DFT results

crystal	symmetry	system	functional	result	experimental value
P1 Te1 Y2	R-3m, rhombohedral	neutral missing P atom, 28-atom cell	PBEsol	mean density of states in a window of roughly ±0.4 eV centred on E_F 0.382 states/eV per atom	-
wurtz-stannite AgCd2GaS4	-	substitutional Au on the Ag site, 1 in 4	MACE-MPA-0 (machine-learned potential)	ΔE_sub 0.7 eV	-
CrFeCoGa	F-43m	-	MACE-MPA-0 (machine-learned potential)	E_form -0.1 eV/atom	-
Ge1 Si1(100) surface	C2, monoclinic	7.9 Å film, hydrogen-capped	HSE06	theoretical band gap 2.4 eV	Si0.5Ge0.5 (alloy, amorphous): optical gap = 1.43 eV (film, hydrogenated a-Si,Ge:H, about 50 at.% Ge, magnetron sputtered, Tauc plot)
Al1 Sr2 Zn7	P-4m2, tetragonal	-	r2SCAN	cell length a 4.345 angstrom; lattice constant c 10.65 angstrom	-
Ag1 Sn1(100) surface	I4/m, tetragonal	15.9 Å film	PBEsol	mean density of states in a window of roughly ±0.2 eV centred on E_F 0.404 states/eV per atom	-
Ag4 In1(10-11) surface	R-3m, rhombohedral	7.7 Å film	HSE12s	electron work function 4.0 eV	-
Ag1 Ga1 La1 Sc1	F-43m, cubic	neutral Sc-on-La antisite, 32-atom cell	HSE06	mean density of states in a window of roughly ±0.4 eV centred on E_F 0.575 states/eV per atom	-
Cd1 Ge1 In1 Se4 Tl1	I222, orthorhombic	-	r²SCAN+rVV10	effective mass of electrons 0.53 m_e	-
La1 Nb1 O4	I41/a, tetragonal	-	DD-r²SCANH	theoretical band gap 6.5 eV	La1 Nb1 O4 (C2/c): optical gap = 4.35 eV (from a fit that allows for excitons, at an unstated temperature, by diffuse reflectance, on a powder)
Al3 Ga1 In1 P5(100) surface	Imm2, orthorhombic	7.8 Å film	SCAN+rVV10	electron affinity χ 4.2 eV	-
Pt4 Sn1(101) surface	I4/m, tetragonal	10.2 Å film	PET-OMat-S (machine-learned potential)	surface energy per unit area 1.3 J/m²	-